Calculated properties

Task: estimate the PET-OMat-S (machine-learned potential) result for fcc Co (-0.5% uniaxial strain parallel to [110]).
Answer: volume 11 Å³ per atom
In the lab, unstrained Co (Fm-3m) shows a volume of 11.13 Å³/atom (291 K, diffraction).

Q: What does DFT-PBEsol give for bcc Sc?
A: The density of states within about 0.2 eV of the Fermi level is 2.513 states/eV per atom and the mean Fermi velocity is 2.328 10⁵ m/s.

Task: estimate the DFT (LDA) result for rhombohedral LaAlO3 in R-3c (+3% biaxial strain in the (11-20) plane, other dimensions held).
Answer: hole mass (harmonic mean over directions) 1.354 m_e, energy relative to the unstrained cell 26.61 meV/atom and mean in-plane stress, positive in tension 13.18 GPa

Q: What does DFT-PBEsol give for ordered ZnS₀.₅Se₀.₅ in R3m (remark: without LO-TO splitting)?
A: The highest zone-center phonon is 301 cm⁻¹.

Q: What does r2SCAN+D3(BJ) give for S₂Se₄Sn₃ in P3m1 (+0.75% uniaxial strain parallel to [1-100])?
A: The volume is 25 Å³ per atom.

Q: What does r2SCAN+D3(BJ) give for Al₂BaGa₂ in Imm2 (remark: doubtful: it includes the strain energy of another functional's geometry)?
A: The formation energy is -0.4 eV per atom.

Task: estimate the rSCAN result for Fe₄N in Pm-3m (+1% uniaxial strain parallel to [001]) (remark: doubtful).
Answer: energy relative to the unstrained cell 0.860 meV/atom and uniaxial stress, positive in tension 2.261 GPa

Q: What does SevenNet-0+D3(BJ) (machine-learned potential) give for Hf₃S₄Se₂ in P-3m1 (+0.5% isotropic strain within the (0001) plane)?
A: The volume is 22 Å³ per atom.

Q: What does PET-OMat-S (machine-learned potential) give for ordered Ga₀.₅In₀.₅N in P-6m2?
A: The formation energy is 0.1 eV per atom.

Task: estimate the DFT-PBE result for MgP₂Ru in R3m (remark: doubtful: the average over energy may be far from the value at the Fermi level itself, and can even change the other way).
Answer: density of states within about 0.2 eV of the Fermi level 0.858 states/eV per atom

Q: What does DFT-PBE give for Li₂NbO₆Ta in R-3?
A: The hole mass (harmonic mean over directions) is 1.794 m_e.

Q: What does DFT-PBE give for Ca₆Ni₂Sn₇ in C2/m?
A: The largest spin moment on one atom is 0.000 μB.

Q: What does WC give for a sheet of Zr2SSe2Te (+2% biaxial strain in its plane)?
A: The theoretical band gap is 0.0 eV.

Task: estimate the DFT-PBEsol result for ordered MgS₀.₅Se₀.₅ in R-3m (biaxially strained by +2.4% in the (11-20) plane, cell otherwise fixed).
Answer: mean distance to the nearest neighbour 2.672 Å, shortest distance from Mg to its first shell of neighbours 2.653 Å and longest distance from Mg to its first shell of neighbours 2.752 Å

Task: estimate the DFT (LDA) result for ordered Sn₂.₅Ge₀.₅C₂ in R3m (under 10 GPa).
Answer: density of states within about 0.2 eV of the Fermi level 0.134 states/eV per atom

Task: estimate the DFT-PBEsol result for Na6CS in Pmmm.
Answer: lattice constant a 4.839 Å, lattice constant b 5.204 Å, lattice constant c 8.347 Å, density 1.438 g/cm³ and mean distance to the nearest neighbour 2.580 Å

Q: What does HSE06@PBE give for GeHfO₆Si in P2?
A: The theoretical smallest direct gap is 6.369 eV.

Task: estimate the DFT-PBE result for MoSi3C4 in Cm.
Answer: theoretical band gap 0.0 eV

Q: What does PBE+D3(BJ) give for HLiO in P4/nmm?
A: The shear modulus (Hill average) is 12.61 GPa, the Young's modulus (Hill average) is 32.59 GPa and the energy relative to the Cmcm structure is -57.65 meV/atom.

Q: What does DFT-PBE give for HfTi2Nb2N5 in R3m?
A: The volume is 11 Å³ per atom.

Q: What does DFT-PBE give for Mo2Ag2Cu in I4mm (+4.5% shear strain between [100] and [001])?
A: The mean distance to the nearest neighbour is 2.681 Å, the shortest distance from Cu to its first shell of neighbours is 2.657 Å and the longest distance from Cu to its first shell of neighbours is 2.844 Å.

Q: What does PET-OMat-S (machine-learned potential) give for SiSn in P63mc?
A: The shear modulus (Hill average) is 34.72 GPa, the Young's modulus (Hill average) is 85.41 GPa, the elastic constant C11 is 100.7 GPa, the elastic constant C12 is 34.88 GPa, the elastic constant C13 is 19.48 GPa and the elastic constant C33 is 125.5 GPa.

Q: What does r2SCAN+rVV10 give for Cr₃NbO₈ in Pm?
A: The density of states within about 0.4 eV of the Fermi level is 0.257 states/eV per atom, the spin polarisation near the Fermi level is 100 % and the largest spin moment on one atom is 2.134 μB.

Q: What does PW91 give for Zr5TiN6 in C2/m (+4.5% uniaxial strain along [001])?
A: The density of states within about 0.4 eV of the Fermi level is 0.366 states/eV per atom.

Q: What does WC give for ordered PdGe₀.₅Si₀.₅ in Pmc2₁?
A: The density of states within about 0.2 eV of the Fermi level is 0.273 states/eV per atom.

Task: estimate the DFT-PBE result for ordered Ga₀.₇₅Al₀.₂₅N in Pmc2₁ (+1.5% uniaxial strain parallel to [100]).
Answer: lattice constant a 3.243 Å, lattice constant b 11.01 Å, lattice constant c 5.181 Å, density 5.244 g/cm³, mean distance to the nearest neighbour 1.939 Å and shortest distance from N to its first shell of neighbours 1.900 Å

Task: estimate the PET-OMAD-S (machine-learned potential) result for BGaInSb₃ in P3m1 (remark: without LO-TO splitting).
Answer: highest zone-center phonon 529 cm⁻¹

Q: What does MS2 give for PbMoSe4 in P3m1 (on the lattice of SnMoSe4)?
A: The density of states within about 0.2 eV of the Fermi level is 0.671 states/eV per atom.

Task: estimate the GW (G0W0 from PBE) result for AlN in Fm-3m.
Answer: theoretical smallest direct gap 7.441 eV
As measured, AlN (F-43m) has a smallest direct gap of 5.93 eV (film, spectroscopic ellipsometry).

Q: What does DFT-r2SCAN give for monoclinic HNaO?
A: The volume is 10 Å³ per atom.
Experimentally, it has a volume of 10.98 Å³/atom (diffraction).

Q: What does DFT-PBEsol give for ordered Ba₀.₅Ca₀.₅Sb₂ in Pm (-1% isotropic strain within the (100) plane)?
A: The density of states within about 0.2 eV of the Fermi level is 0.270 states/eV per atom, the energy relative to the unstrained cell is 1.145 meV/atom and the mean in-plane stress, positive in tension is -0.615 GPa.

Q: What does DFT-HSE06 give for PbCdTe2 in P3m1 (at 2 GPa)?
A: The theoretical smallest direct gap is 1.722 eV.